{"formula": "Fe2NiPdN", "sg": "P4/mmm", "case": "(100) surface, ending in FePd over FeNiN", "xc": "r²SCAN", "workfunction [eV]": 4.61}
{"formula": "(010) Ag2SnTeS2 surface", "sg": "Cmc2_1, orthorhombic", "case": "2 Ag termination above 2 S, from the bulk band edges", "xc": "HSE06", "valence band maximum below the vacuum level [eV]": 5.88}
{"formula": "BaCa2MgSi2O8", "sg": "P-3, trigonal", "case": "point defect V_{Si}", "xc": "r2SCAN with HSE06 band edges", "number of singly occupied orbitals in the +3 charge state": 1, "number of singly occupied orbitals in the +2 charge state": 0.00, "number of singly occupied orbitals in the +1 charge state": 1, "number of singly occupied orbitals in the 0 charge state": 0.00, "number of singly occupied orbitals in the -1 charge state": 1, "number of singly occupied orbitals in the -3 charge state": 1}
{"formula": "MgO", "xc": "r²SCAN", "calculated band gap [eV]": 5.69, "experiment": "band gap 7.8 eV"}